LDA run on orthorhombic TaNb₂WS₈ (space group #44), neutral point defect Ta_{Nb}, 24 atoms/cell (remark: doubtful: the cells may differ in a second way, such as a distortion that only some of them made, so their differences needn't come from the stated change) finished: mean density of states in a window of roughly ±0.4 eV centred on EF = 0.554 states/eV per atom
HSE06 run on orthorhombic Pd₆Ag₅Bi (space group #65), (010)-oriented surface, 12.5 Å thick finished: mean density of states in a window of roughly ±0.2 eV centred on EF = 0.204 states/eV per atom
PET-OMat-S (machine-learned potential) run on cubic GdP (space group #225) finished: E_form = -1.6 eV per atom
BEEF-vdW run on trigonal TiNiAl₂ (space group #156), (112̄0)-oriented surface, 8.4 Å thick (remark: doubtful: it includes the strain energy of another functional's geometry) finished: specific surface energy = 1.6 J/m^2
r2SCAN run on orthorhombic BaAg₂In₂ (space group #67), point defect Cs_{Ba}, 1 out of 6 finished: substitution energy = 1.8 eV
vdW-DF3-opt2 run on rhombohedral MgCd₃STe₃ (space group #160), neutral point defect V_{Te} (next to 1 Cd and 3 Mg), 32-atom cell, μi = μi(pure element) finished: E_form = 3.0 eV
HSE06+D3(BJ) run on 2H-NbSe₂ (space group #194), point defect S_{Se}, 1 out of 16 (remark: doubtful: it includes the strain energy of another functional's geometry) finished: substitution energy = -0.7 eV
r2SCAN+D3(BJ) run on monoclinic Sc₂Br₂Cl (space group #12) finished: unit cell dimension a = 16.20 Å, b = 3.600 Å, c = 9.602 Å
r2SCAN run on ZrIrGa5 (space group P4/mmm), Li substituting for Ga (12-fold site), 1 in 20 finished: mean density of states in a window of roughly ±0.4 eV centred on EF = 0.330 states/eV per atom
PBEsol run on V8Au (space group I4/mmm), (100) surface, 4.4 Å film finished: specific surface energy = 3.1 J/m^2
HSE06 run on triclinic Pb₇SSe₂Te₄ (space group #1), neutral point defect S_{Pb} (site 1 of 7), 28 atoms/cell finished: calculated widest DOS gap near the Fermi level EF = 0.841 eV, calculated energy separation between the highest filled and lowest empty states = 0.841 eV
LDA run on galena (PbS) (space group #225), point defect Mn_{Pb}, 1 out of 16 finished: total magnetization of the cell = 5 Bohr magnetons, maximum local spin moment = 4.495 Bohr magnetons
HSE06 run on Ag2Al2SSe3 (space group C2), Te substituting for S, 1 in 4 (remark: doubtful: it includes the strain energy of another functional's geometry) finished: substitution energy = 1.0 eV
PBEsol+DMFT run on L12-ordered Fe₃Pt finished: calculated electronic band gap = 0.0 eV
HSE06 run on trigonal Mo₂C (space group #162), (101̄0)-oriented surface, 9.0 Å thick (remark: doubtful: it includes the strain energy of another functional's geometry) finished: specific surface energy = 3.3 J/m^2
PBEsol+D3(BJ) run on chalcopyrite MgSiN2 (space group I-42d) finished: calculated electronic band gap = 3.3 eV [experiment: MgSiN2 (Pna21): band gap 5.6 eV (X-ray emission and absorption)]
r2SCAN run on orthorhombic Sc₂Ga₃AlN₆ (space group #65) finished: E_form = -1.0 eV per atom
LDA run on orthorhombic BaInAs (space group #62), (100)-oriented surface, 7.8 Å thick (remark: doubtful) finished: mean density of states in a window of roughly ±0.2 eV centred on EF = 0.401 states/eV per atom
r2SCAN run on trigonal YSc₃Zn₈ (space group #156), neutral point defect V_{Zn} (site 4 of 4), 36-atom cell, μi = μi(pure element) finished: E_form = 1.6 eV
MACE-MPA-0 (machine-learned potential) run on tetragonal Sr₄Au₂O (space group #139) finished: G_VRH = 16.76 GPa, Young's modulus (Voigt–Reuss–Hill average) = 43.34 GPa, c11 = 61.94 GPa, c12 = 21.37 GPa, c13 = 25.51 GPa, c33 = 46.33 GPa
r2SCAN run on hexagonal V₂AlN (space group #194), (112̄0)-oriented surface, 5.7 Å thick finished: work function φ = 3.8 eV
HSEsol run on Np2Ni2In (space group P4/mbm), (100) surface, 10.5 Å film (remark: not the ground state) finished: net spin moment = 1.6 μB/atom
HSE06 run on Cd5Hg3Se4Te4 (space group Pm), Ag substituting for Hg (site 1 of 3), 1 in 6 (remark: doubtful: it includes the strain energy of another functional's geometry) finished: substitution energy = 1.0 eV
r2SCAN+SOC run on rhombohedral Zr₂RuZn₃ (space group #166), neutral point defect V_{Zn}, 24 atoms/cell finished: mean density of states in a window of roughly ±0.4 eV centred on EF = 0.843 states/eV per atom
HSE06 run on tetragonal Ta₂MoGa (space group #123), (110)-oriented surface, 7.0 Å thick finished: work function φ = 5.0 eV
MACE-MPA-0+D3(BJ) (machine-learned potential) run on Mg4TeSeCl4 (space group C2/m) finished: incompressibility = 24 GPa
PBE0 run on hexagonal ordered Mg₀.₅Zn₀.₅O (space group #186) finished: calculated widest DOS gap near the Fermi level EF = 4.128 eV, calculated energy separation between the highest filled and lowest empty states = 4.128 eV [experiment: Mg0.5Zn0.5O (alloy, P63mc): band gap 4.5 eV (film)]
HSE06 run on rhombohedral Rb₂KAg₃Sb₂ (space group #166), point defect Sr_{K}, 1 out of 4 (remark: doubtful: it includes the strain energy of another functional's geometry) finished: substitution energy = 0.8 eV
MACE-MPA-0 (machine-learned potential) run on orthorhombic Pd₅Si (space group #63), neutral point defect Oᵢ, Pd-rich case, periodic cell with 36 atoms finished: E_form = 0.5 eV
r2SCAN run on orthorhombic Cs₂LiPO₄ (space group #36), neutral point defect Hᵢ, 32 atoms/cell (remark: doubtful: the cell's symmetry or starting geometry may have kept it from a lower structure) finished: greatest distance moved by any host atom = 0.766 Å
HSE06 run on monoclinic Mn₃PtNi₄ (space group #12) finished: calculated electronic band gap = 0.0 eV
r2SCAN run on orthorhombic CsRbLi₂Cd₂Te₄ (space group #21) finished: E_form = -1.1 eV per atom